First-principles data

With DFT-LDA, we obtain for Cs2KMoBrF5 [I4mm] (-3% biaxial strain in the (001) plane) a net magnetic moment of 0.30 μB per atom. Calculations on 2H-VSe2 [P63/mmc] with r2SCAN+rVV10 yield a net magnetic moment of 0.33 μB per atom. With r2SCAN+rVV10, we obtain for AuCrS2 [R-3m, No. 166] (-2% biaxial strain in the (10-10) plane) a net magnetic moment of 0.00 μB per atom. Calculations on PtCuNi2 [P4/mmm] with PBEsol+SOC yield a net magnetic moment of 0.27 μB per atom. With DFT (PBEsol), we obtain for MnFeGa2 [Fm-3m] (on the lattice of MnFeAl2) a net magnetic moment of 0.68 μB per atom. Calculations on CaCoSn [P4/nmm, No. 129] with hybrid DFT (HSE06) yield a net magnetic moment of 0.63 μB per atom. With MGGAC, we obtain for GdGa3O6 [R3] (-2.4% uniaxial strain along [0001]) a net magnetic moment of 0.70 μB per atom. With MS-B86bl, we obtain for Pt8NiAu [P4/m, No. 83] (remark: doubtful) a net magnetic moment of 0.19 μB per atom. With AM05, we obtain for YCo4Ga [F-43m, No. 216] (-3% uniaxial strain along [001], other dimensions held) a net magnetic moment of 0.72 μB per atom. In experiments on unstrained YCo4Ga (alloy, P6/mmm), the saturation moment per atom is 0.7167 μB (4 K, magnetisation to 9 T). Calculations on MnS [Cmc21] with PBEsol+SOC yield a net magnetic moment of 0.00 μB per atom. Calculations on ZrTaMn2 [Cmmm, No. 65] with DFT (r2SCAN) yield a net magnetic moment of 0.13 μB per atom. Calculations on Ca2MnO2Cl2 [I4/mmm] with rVV10 yield a net magnetic moment of 0.53 μB per atom. Calculations on AgCuAsO4 [I-4, No. 82] (+3% shear strain between [100] and [001]) with r2SCAN+D3(BJ) yield a net magnetic moment of 0.14 μB per atom. Calculations on L12 CrPt3 with HSEsol yield a net magnetic moment of 0.81 μB per atom. Measurements on it find a saturation moment per atom of 0.545 μB (Cu3Au type, 0 K, ordered state). With DFT (r2SCAN), we obtain for β-NiMn a net magnetic moment of 2.39 μB per atom. Calculations on Fe2CoIr6 [P-31m, No. 162] with PBEsol+SOC yield a net magnetic moment of 0.71 μB per atom. Calculations on L12 MnNi3 [Pm-3m] (-1% uniaxial strain along [110]) with TPSS yield a net magnetic moment of 1.27 μB per atom. Measurements on unstrained MnNi3 (Cu3Au(L1_2) type, ordered, Pm-3m) find a saturation moment per atom of 1.1 μB (extrapolated to 0 K, highest reported value). With DFT (r2SCAN), we obtain for Rb2MnCl5Br [I4mm] a net magnetic moment of 0.33 μB per atom. Calculations on MoVS2Se2 [P3m1, No. 156] (at 3 GPa) with DFT (r2SCAN) yield a net magnetic moment of 0.16 μB per atom. Calculations on Pd2Ni [I4/mmm, No. 139] (+3% uniaxial strain along [001]) with OFR2 yield a net magnetic moment of 0.48 μB per atom. Calculations on MnFe2ZnN [P4/mmm] (+2% biaxial strain in the (110) plane) with r2SCAN+rVV10 yield a net magnetic moment of 1.64 μB per atom. Calculations on NiRu [Pm-3m, No. 221] (on the lattice of NiMn) with mBEEF yield a net magnetic moment of 0.00 μB per atom. Calculations on rhombohedral LaFeO3 with DFT-LDA yield a net magnetic moment of 0.79 μB per atom. Experimentally, LaFeO3 (orthorhombic perovskite, Pnma) has a saturation moment per atom of 0.0088 μB (single crystal, in a saturating field, weak ferromagnetic moment of canted antiferromagnet, bulk). Calculations on MnSnF6 [R-3, No. 148] with DFT (PBEsol) (remark: not the ground state) yield a net magnetic moment of 0.62 μB per atom.